First-principles data

Crystal	Symmetry	Case	Functional	Remark	Result	measured
Al2TlZr	P4/mmm, tetragonal	-	HSE06	-	cell volume per atom 19.3 Å3/atom	-
AlNb2O8V	Cm, monoclinic	FM ordering	r2SCAN	-	lattice constant a 12.37 Å; length of lattice vector b 3.793 Å; lattice constant c 6.582 Å; mass density 4.421 g/cc; mean nearest-neighbor separation 1.879 Å; angle between the a and c axes of the conventional cell 107.7 °	-
PtSbSe	Pmn21, orthorhombic	-	LDA	-	lowest ω_opt(Γ) (< 0 if imaginary) 69.20 cm⁻¹	-
Ta	Im-3m, cubic	-	PET-OMat-S (machine-learned potential)	-	cell volume per atom 18.2 Å3/atom	volume = 18.06 Å³/atom (diffraction)
Cu5Pt4Rh	C2/m, monoclinic	-	SevenNet-l3i5 (machine-learned potential)	-	isotropic shear modulus μ (Hill approximation) 51.81 GPa; VRH Young's modulus 141.7 GPa; Poisson's ratio (Voigt–Reuss–Hill average) 0.368; polycrystalline longitudinal elastic wave velocity vl 4.120 km s⁻¹; polycrystalline transverse sound velocity 1.885 km s⁻¹; Debye temperature from elastic constants 264.5 K	-
GePb4Se3Te2	R-3m, rhombohedral	-	PBE0	-	calculated E_gap 1.22 eV	-
CH3Cl3Sn	Pnma, orthorhombic	6 GPa	r2SCAN+D3(BJ)	-	calculated minimum direct energy gap 4.006 eV	-
BrI3K2Pt	Amm2, orthorhombic	-	SCAN	-	formation enthalpy -1.22 eV atom⁻¹	-
Fe2Hf3Se4Ti3Zr6	P31m, trigonal	1.5 GPa	PBEsol	-	density of states N(E) averaged over approximately EF ± 0.4 eV 0.796 states/eV per atom	-
In5MnPt6	Immm	-	HSE06	-	density of states N(E) averaged over approximately EF ± 0.4 eV 0.285 states/eV per atom; spin polarization P close to the Fermi level -0.57 %; highest spin magnetic moment among all atomic sites 4.508 μ_B	-
CO2	Pbcn	at 3 GPa	r2SCAN+D3(BJ)-ATM	doubtful	reciprocal of the direction-averaged inverse hole effective mass 2.353 m_0	-
Sn4GeTe5	I4/mmm	+3% uniaxial strain along [001]	r2SCAN	-	lattice constant a 4.456 Å; lattice constant c 32.42 Å; mass density 6.115 g/cc; mean nearest-neighbor separation 3.122 Å; shortest bond length from Te to its first coordination sphere 3.074 Å; first-shell Te bond distance (max.) 3.461 Å	-